DFT results

When SiGe (space group P-6m2) is calculated with DFT-PBE, the theoretical gap between the highest occupied and lowest unoccupied levels is 0.166 eV.
We ran GFN1-xTB (tight binding) on Ga substituting for Ge in Ge (space group R-3m) (under +1.6% of biaxial strain in the (111) plane, 6.25% Ga) and found that its theoretical gap between the highest occupied and lowest unoccupied levels is 0.000 eV.
We ran DFT-HSE06 on silicon incorporated on the gallium sublattice (next to 1 As and 3 P) in CuPt-ordered Ga2PAs (25% Si-doped) and found that its theoretical gap between the highest occupied and lowest unoccupied levels is 0.000 eV.
When lead incorporated on the gallium sublattice in GaIn2P2Sb (space group P3m1) (1-in-4 replacement) is calculated with PBE+D3, the theoretical gap between the highest occupied and lowest unoccupied levels is 0.000 eV.
When Pb5Sn3Se8 (space group P2/m) is calculated with DFT-PBEsol, the theoretical gap between the highest occupied and lowest unoccupied levels is 0.000 eV.
We ran DFT-HSE06 on Mn substituting for Li in LiH (space group I4/mmm) (under -1% of biaxial strain in the (001) plane, 1 in 27) and found that its theoretical gap between the highest occupied and lowest unoccupied levels is 2.261 eV.
We ran DFT-r2SCAN on chalcopyrite InCuSe2 (space group I-42d) and found that its theoretical gap between the highest occupied and lowest unoccupied levels is 0.039 eV.
We ran HSEsol on fluorine incorporated on the oxygen sublattice (site 2 of 3) in AlMnO3 (space group P-1) (1-in-18 replacement) and found that its theoretical gap between the highest occupied and lowest unoccupied levels is 2.215 eV, its net magnetic moment of the simulation cell (spin only) is 1 μ_B and its maximum local spin moment is 4.012 μ_B.
We ran vdW-DF-cx on AlIn2As3 (space group P3m1) and found that its theoretical gap between the highest occupied and lowest unoccupied levels is 0.000 eV.
We ran r²SCAN+D3(BJ) on Si substituting for Sb (next to 3 Ga and 1 In) in GaInSb2 (space group P3m1) (25% Si) and found that its theoretical gap between the highest occupied and lowest unoccupied levels is 0.000 eV.
We ran DFT-PBEsol on a neutral antimony vacancy in Ga4P2AsSb (space group I-4) (periodic cell with 32 atoms) and found that its theoretical gap between the highest occupied and lowest unoccupied levels is 0.000 eV.
When a neutral zinc vacancy (site 2 of 5) in Zn5Cd2O7 (space group R3m) (periodic cell with 42 atoms) is calculated with DFT-PBE (remark: doubtful: the moment doesn't fit the electron count, so bands are partly filled on this k-mesh), the theoretical gap between the highest occupied and lowest unoccupied levels is 0.000 eV.
We ran HSE06+D3(BJ)-ATM on fluorine incorporated on the sulfur sublattice in MoWS2Se2 (space group P-6m2) (1-in-8 replacement) (remark: doubtful: the step to a band edge, which was taken from another method's bands, may not hold here) and found that its theoretical gap between the highest occupied and lowest unoccupied levels is 0.000 eV.
When InGaN2 (space group R3m) is calculated with DFT-PBEsol, the theoretical gap between the highest occupied and lowest unoccupied levels is 0.183 eV.
When a neutral gallium self-interstitial in Al6GaPAs6 (space group Imm2) (periodic cell with 28 atoms) is calculated with SCAN, the theoretical gap between the highest occupied and lowest unoccupied levels is 0.000 eV.
When Ge substituting for Ga (site 4 of 4) in InGa2N3 (space group P3m1) (8.33% Ge) is calculated with DFT-PBEsol, the theoretical gap between the highest occupied and lowest unoccupied levels is 0.000 eV.
We ran DFT-PBEsol on bismuth incorporated on the germanium sublattice (next to 3 Si and 1 Sn) in SnSi2CGe2 (space group P3m1) (1-in-8 replacement) and found that its theoretical gap between the highest occupied and lowest unoccupied levels is 0.000 eV.
We ran DFT-r2SCAN on lanthanum incorporated on the barium sublattice (site 2 of 3) in Ba3Si4 (space group P4_2/mnm) (1-in-12 replacement) and found that its theoretical gap between the highest occupied and lowest unoccupied levels is 0.000 eV.
When a neutral B vacancy in SbBN2 (space group P-3m1) (32-atom cell) is calculated with rev-vdW-DF2 (remark: doubtful: the moment doesn't fit the electron count, so bands are partly filled on this k-mesh), the theoretical gap between the highest occupied and lowest unoccupied levels is 0.000 eV.
When In6PAs3Sb2 (space group P3m1) is calculated with DFT-PBE, the theoretical gap between the highest occupied and lowest unoccupied levels is 0.000 eV.
When a neutral antimony vacancy (next to 3 Al and 1 Ga) in AlGa2AsSb2 (space group P3m1) (periodic cell with 24 atoms) is calculated with DFT (LDA), the theoretical gap between the highest occupied and lowest unoccupied levels is 0.000 eV.
When Fe substituting for Pt (next to 2 S and 2 Te) in PdPt3S3Te (space group Pm) (8.33% Fe) is calculated with DFT-PBEsol (remark: doubtful: the moment doesn't fit the electron count, so bands are partly filled on this k-mesh), the theoretical gap between the highest occupied and lowest unoccupied levels is 0.000 eV.
When germanium incorporated on the arsenic sublattice (site 1 of 2) in BAs (space group P-6m2) (25% Ge-doped) is calculated with DFT-r2SCAN, the theoretical gap between the highest occupied and lowest unoccupied levels is 0.000 eV.
When a neutral sulfur vacancy (site 1 of 4) in MoSTe (space group P3m1) (periodic cell with 36 atoms) is calculated with DFT-PBE, the theoretical gap between the highest occupied and lowest unoccupied levels is 0.000 eV.
When YNiO3 (space group Pnma) is calculated with DFT-HSE06, the theoretical gap between the highest occupied and lowest unoccupied levels is 0.000 eV and the maximum local spin moment is 1.164 μ_B. Experimentally, YNiO3 (monoclinic distorted perovskite, insulating state, P21/c) has an ordered moment of 0.7 μB (powder, for Ni).
We ran DFT-PBE on arsenic incorporated on the sulfur sublattice (site 3 of 3) in ZrHfSe3S3 (space group Pm) (1-in-12 replacement) and found that its theoretical gap between the highest occupied and lowest unoccupied levels is 0.000 eV.
When B substituting for N in TaNb2N3 (space group R32) (under -1% of biaxial strain in the (0001) plane, 1 in 12) is calculated with DFT-PBE, the theoretical gap between the highest occupied and lowest unoccupied levels is 0.000 eV.
We ran DFT-PBE on a neutral niobium vacancy in NbN (space group I4_1md) (periodic cell with 36 atoms) (remark: doubtful: the moment doesn't fit the electron count, so bands are partly filled on this k-mesh) and found that its theoretical gap between the highest occupied and lowest unoccupied levels is 0.000 eV.
We ran DFT (LDA) on a neutral copper interstitial in Sn2GeSi5 (space group Pm) (periodic cell with 32 atoms) and found that its theoretical gap between the highest occupied and lowest unoccupied levels is 0.000 eV.
We ran DFT (LDA) on gallium incorporated on the silicon sublattice (site 1 of 7) in GeSi7 (space group R3m) (1-in-28 replacement) and found that its theoretical gap between the highest occupied and lowest unoccupied levels is 0.000 eV.
When In2Al2N3P (space group Cm) is calculated with DFT-PBEsol, the theoretical gap between the highest occupied and lowest unoccupied levels is 0.000 eV.
When AlGaIn2Sb4 (space group P1) is calculated with DFT-PBE, the theoretical gap between the highest occupied and lowest unoccupied levels is 0.015 eV.